DFT results

CsTmCdTe3 (Cmcm, no. 63) / r2SCAN+D4 / lattice constant a: 4.470 Å / unit-cell parameter b: 16.929 Å / c: 11.727 Å [experiment: a = 4.457, b = 16.824, c = 11.696 Å (293 K, diffraction, on the paper's own axes)]
hexagonal perovskite Ba5Nb4O15, at the r²SCAN equilibrium geometry / B3LYP / theoretical band-gap energy: 4.51 eV [experiment: band gap = 3.91 eV (powder, diffuse reflectance onset)]
VAu2 (Cmcm, no. 63) / RPBE / spin magnetic moment of V: 2.09 Bohr magnetons
TlAsS2 (P21/c, no. 14), r2SCAN+rVV10 optimized structure / r2SCAN0 / theoretical min. direct gap: 3.21 eV [experiment: band gap = 1.8 eV (lorandite)]